hybrid DFT (HSE06) run on La2YMn4Sn4 in Immm, at p = 6 GPa (remark: not the ground state) finished: total magnetic moment per atom = 1.55 Bohr magnetons per atom
DFT-PBEsol run on Fe9CoPt2 in C2/m, +3% biaxial strain in the (001) plane finished: total magnetic moment per atom = 2.27 Bohr magnetons per atom
DFT (r2SCAN) run on Au7Mn2 in P-31m (remark: not the ground state) finished: total magnetic moment per atom = 1.00 Bohr magnetons per atom
DFT (LDA) run on Ti2Mn4Al3 in P-3m1 finished: total magnetic moment per atom = 0.33 Bohr magnetons per atom
DFT-PBEsol run on Co3Ni2 in P4/mmm, (110) in-plane biaxial strain of +0.75% finished: total magnetic moment per atom = 1.26 Bohr magnetons per atom [measured: unstrained Co0.6Ni0.4 (alloy, Fm-3m): saturation moment per atom = 1.33 μB]
DFT-PBEsol run on Ba2CePuO6 in Fm-3m finished: total magnetic moment per atom = 0.40 Bohr magnetons per atom
DFT (r2SCAN) run on K2CuC2O6 in Fdd2 finished: total magnetic moment per atom = 0.09 Bohr magnetons per atom
DFT (LDA) run on ReF6 in R-3 finished: total magnetic moment per atom = 0.14 Bohr magnetons per atom
TPSS run on vanadium ditelluride (VTe2) in P6_3mc finished: total magnetic moment per atom = 0.40 Bohr magnetons per atom
rMS-RPBEl run on Pd6CoAl2 in Fmmm finished: total magnetic moment per atom = 0.29 Bohr magnetons per atom
DFT-PBEsol run on Ca2CrO4 in I4/mmm, +3% shear strain between [110] and [001] finished: total magnetic moment per atom = 0.26 Bohr magnetons per atom
HSEsol run on cubic Laves phase PuRh2 finished: total magnetic moment per atom = 1.63 Bohr magnetons per atom
LDA (VWN) run on Ru5Co3PtNi in P4mm, on the lattice of Fe5Co3PtNi finished: total magnetic moment per atom = 0.30 Bohr magnetons per atom
DFT (LDA) run on ZrCo5 in F-43m, uniaxial [111] strain of -3.6%, laterally clamped finished: total magnetic moment per atom = 0.94 Bohr magnetons per atom
DFT (LDA) run on LaCoZn3 in Pm-3m, at p = 15 GPa (remark: doubtful) finished: total magnetic moment per atom = 0.00 Bohr magnetons per atom
rev-vdW-DF2 run on MnFeSe2 in P-4m2, +1.5% uniaxial strain along [001] finished: total magnetic moment per atom = 0.77 Bohr magnetons per atom
DFT-PBEsol run on KMnBiCl6 in P312, ↑↓↑↓ spin stacking of (0001) planes finished: total magnetic moment per atom = 0.00 Bohr magnetons per atom
DFT-PBEsol run on CaRhO3 in Cmcm finished: total magnetic moment per atom = 0.19 Bohr magnetons per atom
r2SCAN-L run on Cu3TeF8 in C222, cell parameters taken from Ag3TeF8 finished: total magnetic moment per atom = 0.08 Bohr magnetons per atom
DFT (r2SCAN) run on Mn2Ag in I4/mmm (remark: not the ground state) finished: total magnetic moment per atom = 2.55 Bohr magnetons per atom
r2SCANh run on spinel nickel germanate, under uniaxial strain of +3% in the [110] direction finished: total magnetic moment per atom = 0.57 Bohr magnetons per atom
DFT (r2SCAN) run on Zr2CrMnCo2 in Cmcm (remark: doubtful: it relaxed to a cell whose proportions differ from the given one's by over 8%) finished: total magnetic moment per atom = 1.11 Bohr magnetons per atom
DFT (r2SCAN) run on Fe3Au8 in C2/m, ferromagnetic configuration finished: total magnetic moment per atom = 0.92 Bohr magnetons per atom
rVV10 run on FeCo4Ni in P6/mmm, cell parameters taken from FeCo4Pt finished: total magnetic moment per atom = 1.68 Bohr magnetons per atom
DFT-PBEsol run on BaCoCu2 in R-3m finished: total magnetic moment per atom = 0.24 Bohr magnetons per atom
r2SCAN+rVV10 run on Co4InNi in P-6m2 finished: total magnetic moment per atom = 1.36 Bohr magnetons per atom
DFT-PBEsol run on EuPdRuGe2 in I-4m2 finished: total magnetic moment per atom = 1.38 Bohr magnetons per atom
DFT-PBEsol run on FeCoAl in I4mm finished: total magnetic moment per atom = 1.05 Bohr magnetons per atom
DFT-PBEsol run on NbRu2Al6 in Fmmm finished: total magnetic moment per atom = 0.06 Bohr magnetons per atom
DFT (r2SCAN) run on Heusler MnNi2Sb in Fm-3m finished: total magnetic moment per atom = 1.07 Bohr magnetons per atom [measured: saturation moment per atom = 0.805 μB (low-temperature magnetization)]
mTASK run on Cs2FeBrF6 in I4/mmm, ↑↓↑↓ spin stacking of (101) planes finished: total magnetic moment per atom = 0.00 Bohr magnetons per atom
AK13 run on RbErS2 in R-3m, under uniaxial strain of +2% in the [1-100] direction finished: total magnetic moment per atom = 0.75 Bohr magnetons per atom